First-principles data

compound; symmetry; case; theory; volume [Å³ per atom]; observed
rhombohedral calcium lanthanum carbide (Ca2LaC2); R-3m; -; r2SCAN+D3(BJ); 24.0; -
orthorhombic Cu2ZnSnS2Te2; Fmm2; -; r2SCAN meta-GGA; 24.0; -
tetragonal intermetallic Hf4Cr; I4/m; under an applied pressure of 6 GPa; r2SCAN meta-GGA; 19.0; -
monoclinic In3GaAs3Sb; Pm; ε_[001] = -1.5%, uniaxial; DFT (PBEsol); 28.1; -
tetragonal silver copper aluminum selenide (AgCuAl2Se4); I-42m; -; PET-OMat-S+D3(BJ) (machine-learned potential); 22.7; -
monoclinic strontium yttrium scandium telluride (SrYScTe4); P2/m; -; PET-OMAD-S (machine-learned potential); 34.5; -
cubic cobalt nickel silicide (Co3NiSi8); Pm-3m; +1.5% equibiaxial strain in (110); DFT (PBEsol); 12.8; -
Y3RhZn2; P4/mmm; -; r2SCAN meta-GGA; 21.7; -
CsK3H4; I4/mmm; +0.8% biaxial strain in the (001) plane; r2SCAN meta-GGA; 25.9; -
orthorhombic Pb2SeTe; Pmm2; -; r2SCAN meta-GGA; 32.8; -
SiSe2; P-3m1; -; r2SCAN+D3(BJ); 21.5; SiSe2 (Ibam): volume 28.28 Å³/atom (diffraction)
rhombohedral hafnium zirconium iodide (HfZr3I8); R3m; -; rVV10; 31.3; -
Ba2Cu3Se5; Cmmm; -; vdW-DF-cx; 27.1; -
orthorhombic intermetallic Ir2CuAgAl4; C222; -; DFT-LDA; 13.6; -
TaPd2Zn; P4/mmm; -; r2SCAN meta-GGA; 15.0; -
hexagonal iridium boride (IrB3); P-6m2; -; r2SCAN meta-GGA; 8.5; -
CdHgSe2; Cm; -; r2SCAN meta-GGA; 29.2; -
β-gallium(III) selenide; -; -; PBEsol+D3; 24.0; volume 24.56 Å³/atom (diffraction)
tetragonal intermetallic Co4Ni3Pt3Cu2; I4/mmm; -; r2SCAN meta-GGA; 12.1; -
rhombohedral Sn2GeSi2; R-3m; -1.6% equibiaxial strain in (0001); r2SCAN meta-GGA; 25.6; -
tetragonal intermetallic LaHf2Ga2; I4/mmm; -; SG4; 22.5; -
CsCl-type TiRu; -; ε_[111] = -3%, uniaxial; OFR2; 14.1; unstrained TiRu (Pm-3m): volume 14.47 Å³/atom (diffraction)
CaZrBi2; R-3m; +1.2% uniaxial strain along [1-100]; HSE06 hybrid DFT; 30.0; -
beta-sodium disulfide; -; +2% equibiaxial strain in (0001); DFT (PBEsol); 22.2; unstrained NaS (R-3m): volume 26.23 Å³/atom (diffraction)